Computed values

1. Rb₂Zn₃(SeO₃)₄ (space group P2₁/c, monoclinic): PBE+D3 calculated smallest direct gap 4.14 eV
2. pyrite FeS2 (space group Pa-3): MS2 calculated smallest direct gap 1.64 eV
3. Ba₂BiInS₅ (space group Cmc2₁, orthorhombic): revPBE+D3 calculated smallest direct gap 1.88 eV
4. tetragonal PbTiO3 (space group P4mm), on the r2SCAN structure: r2SCANh calculated smallest direct gap 3.96 eV
5. 1T-germanium diiodide: r2SCANh calculated smallest direct gap 2.87 eV; vs observed: band gap 2.59 eV (optical measurement)
6. KY(TeO3)2 (space group Pnma): vdW-DF-cx calculated smallest direct gap 2.85 eV
7. CaC2 (space group I4/mmm): r2SCANh calculated smallest direct gap 3.53 eV
8. gurimite (barium orthovanadate), on the r2SCAN structure: PBE0 calculated smallest direct gap 6.33 eV; vs observed: optical gap 4.0 eV (rhombohedral, fundamental absorption boundary, optical absorption)
9. strontium indate (space group Pnma, orthorhombic): optB88-vdW calculated smallest direct gap 1.94 eV; vs observed: band gap 3.8 eV (orthorhombic, powder, UV-vis diffuse reflectance)
10. CaV2O6 (space group C2/m), on the r2SCAN structure: B3LYP (remark: it relaxed far from the starting structure) calculated smallest direct gap 4.78 eV
11. ZnSc₂S₄ (space group Fd3̄m, cubic), on the r2SCAN structure: G0W0@HSE06 calculated smallest direct gap 2.28 eV; vs observed: band gap 2.1 eV (spinel)
12. trigonal tellurium (space group P3₁21, trigonal), on the r2SCAN+rVV10 structure: evGW0 calculated smallest direct gap 0.58 eV; vs observed: band gap 0.33 eV (hexagonal)
13. defect chalcopyrite HgIn₂Te₄: rVV10 calculated smallest direct gap 0.26 eV; vs observed: band gap 0.86 eV
14. cubic silicon pyrophosphate (space group Pa3̄, cubic): revPBE+D3 calculated smallest direct gap 5.70 eV
15. CaTa₄O₁₁ (space group P6₃22, hexagonal): vdW-DF2 calculated smallest direct gap 3.54 eV; vs observed: band gap 4.4 eV (powder)
16. Sr2ZnSn2OS6 (space group P-421m): revPBE calculated smallest direct gap 1.98 eV; vs observed: band gap 3.52 eV